Simulation summary

1. cadmium zinc selenide (Cd₂ZnSe₃) [I-4m2]: TPSS computed band gap 0.8 eV [expt.: Cd2ZnSe3 (alloy, P63mc): band gap = 1.99 eV (295 K, photoluminescence)]
2. AuAg₃ intermetallic [C2/m], (001) face, 4.9 Å thick film: PBE computed band gap 0.0 eV
3. ordered Ge₀.₅Si₀.₅O₂ [P2₁]: PBE+D3 computed band gap 4.2 eV
4. Li₂RhGa intermetallic [F-43m], (110) face, 4.2 Å thick film: r2SCAN computed band gap 0.0 eV
5. (11-20) Be₃ZnS₂Te₂ surface [R3m], 9.6 Å thick film: vdW-DF-cx computed band gap 1.8 eV
6. titanium monosilicide (TiSi) [Cmmm], (010) face, 4.1 Å thick film: revPBE computed band gap 0.0 eV [expt.: bulk TiSi (Pnma): band gap = 0 eV (metallic, no gap)]
7. Cs3RbCl4 [Pm-3m]: HSE06 computed band gap 6.1 eV
8. magnesium germanium nitride (MgGeN₂) [P3m1]: HSE06 computed band gap 1.4 eV [expt.: MgGeN2 (Pna21): band gap = 4.28 eV (film, optical transmittance)]
9. θ-aluminium oxide: PBE computed band gap 4.5 eV [expt.: band gap = 7.4 eV (θ)]
10. (11-20) TiNbCN surface [R3m], 4.6 Å thick film: r2SCAN computed band gap 0.0 eV
11. Pb₃GeI₈, ultrathin sheet: HSE06 computed band gap 3.1 eV
12. (110) SnSeS surface [Imma], 10.6 Å thick film: PBEsol computed band gap 0.5 eV [expt.: SnSeS (alloy, P-3m1): band gap = 1.59 eV (nanostructure, diffuse reflectance)]
13. PtPdSi2 [Pmn21], (010) surface, 16.6 Å film: r2SCAN+rVV10 computed band gap 0.0 eV
14. titanium orthosilicate (TiSiO₄) [Cmmm], (100) face, 12.6 Å thick film: r2SCAN+rVV10 computed band gap 1.8 eV
15. platinum nickel sulfide (PtNiS₂) [R3m], ultrathin sheet, 2-layer: LDA (VWN) computed band gap 0.0 eV
16. hafnium molybdenum silicide (HfMoSi) [Pnma], (010) face, 5.2 Å thick film: PBE computed band gap 0.0 eV
17. KNaSe [F-43m]: HSE06@PBE computed band gap 2.9 eV
18. stishovite (silicon dioxide) [P4₂/mnm], (100) face, 10.6 Å thick film: LDA (VWN) computed band gap 4.5 eV [expt.: bulk SiO2 (P42/mnm): optical gap = 8.75 eV (single crystal, 290 K, optical absorption threshold)]
19. (001) tetragonal γ-lithium metaaluminate surface, 6.3 Å thick film: PBE computed band gap 3.9 eV
20. MoO3-II [P21/m]: HSE06@PBE computed band gap 3.3 eV [expt.: MoO3 (orthorhombic alpha-MoO3, Pnma): band gap = 3.2 eV]
21. rhodium germanide (RhGe), film with its surfaces parallel to the (100) planes, ~9 Å thick, outermost Ge replaced by Si: PBE computed band gap 0.0 eV
22. (110) α-tantalum metal surface, 9.3 Å thick film: WC computed band gap 0.0 eV [expt.: bulk Ta (Im-3m): band gap = 0 eV (a metal, no gap)]
23. (001) baddeleyite titania surface, 9.9 Å thick film: HSE06 (remark: doubtful: the cells may differ in a second way, such as a distortion that only some of them made, so their differences needn't come from the stated change) computed band gap 4.4 eV [expt.: bulk TiO2 (phase not stated): band gap = 3.2 eV (bulk)]
24. (11-20) rhombohedral aluminium carbide surface, 8.3 Å thick film: B3LYP computed band gap 2.1 eV [expt.: bulk Al4C3 (R-3m): band gap = 3.0 eV (approximate value)]